Computed values

Crystal & Symmetry & Theory & Shear modulus [GPa] & Young's modulus (Y) [GPa] & observed \\
\hline
cubic cesium lead fluoride & #221 & r2SCAN meta-GGA & 18 & 48 & - \\
yttrium borate & #167 & r2SCAN meta-GGA & 59 & 157 & - \\
SrTaAsS & #186 & r2SCAN meta-GGA & 59 & 147 & - \\
sodium fluoride & #194 & r2SCAN meta-GGA & 33 & 82 & NaF (cubic, Fm-3m): shear modulus = 31 GPa (polycrystal, 293 K), Young's modulus = 77 GPa (polycrystal, 293 K) \\
La$_{3}$CuGeSe$_{7}$ & #173 & r2SCAN meta-GGA & 29 & 73 & - \\
IrPS & #14 & r2SCAN meta-GGA & 141 & 343 & - \\
2H-aluminum phosphide & - & r2SCAN meta-GGA & 50 & 127 & - \\
Ac2O3 & P-3m1 & r2SCAN meta-GGA & 40 & 107 & - \\
AlTaO4 & P2/c & r2SCAN meta-GGA & 112 & 289 & - \\
rutile magnesium fluoride & #136 & r2SCAN meta-GGA & 55 & 141 & shear modulus = 54.7 GPa (298 K, ultrasonic pulse superposition), Young's modulus = 115 GPa \\
ScTaC2 & R-3m & r2SCAN meta-GGA & 189 & 450 & - \\
Sc$_{2}$AlF$_{9}$ & #164 & r2SCAN meta-GGA & 52 & 134 & - \\
Li2SrO2 & P-3m1 & r2SCAN meta-GGA & 54 & 133 & - \\
SrNdGaO4 & I4mm & r2SCAN meta-GGA & 87 & 220 & - \\
Si11N12 & I-43m & r2SCAN meta-GGA & 120 & 300 & - \\
BaTm$_{2}$NiO$_{5}$ & #127 & r2SCAN meta-GGA & 89.3 & 227 & - \\
thallium magnesium fluoride & #221 & r2SCAN meta-GGA & 42 & 108 & - \\
Ti2IrCuSn2 & I-42d & r2SCAN meta-GGA & 66 & 169 & - \\
ZrOS & P213 & r2SCAN meta-GGA & 58 & 154 & - \\
MgHfN2 & R-3m & r2SCAN meta-GGA & 144 & 347 & - \\
CuPN$_{2}$ & #166 & r2SCAN meta-GGA & 147 & 369 & - \\
Cu$_{2}$Al$_{3}$ & #164 & r2SCAN meta-GGA & 65 & 165 & - \\
ZrGa & #141 & r2SCAN meta-GGA & 83 & 203 & - \\
MgGeTeO$_{6}$ & #163 & r2SCAN+rVV10 & 82 & 208 & - \\